compound, symmetry, case, functional, result, measured
RuCoNiSi6, Imm2, at 3 GPa, DFT-r2SCAN, V/N 13.2 Å³ per atom, -
orthorhombic Ca3C, Cmme, -, DFT-r2SCAN, N(E) within ~0.2 eV of E_F 0.782 states/eV per atom, -
monoclinic Au6In2Ag, C2/m, -, DFT-r2SCAN, calculated density 15.13 g cm⁻³; mean nearest-neighbor separation 2.860 Å; cell length a 5.111 Å; lattice parameter b 14.99 Å; c-axis lattice parameter 4.989 Å; lattice angle β of the conventional cell 119.3 °, -
triclinic C16H4F6N2S2, P-1, -, r2SCAN+D3(BJ), V/N 11.7 Å³ per atom, "volume = 11.86 Å³/atom (93 K, diffraction)"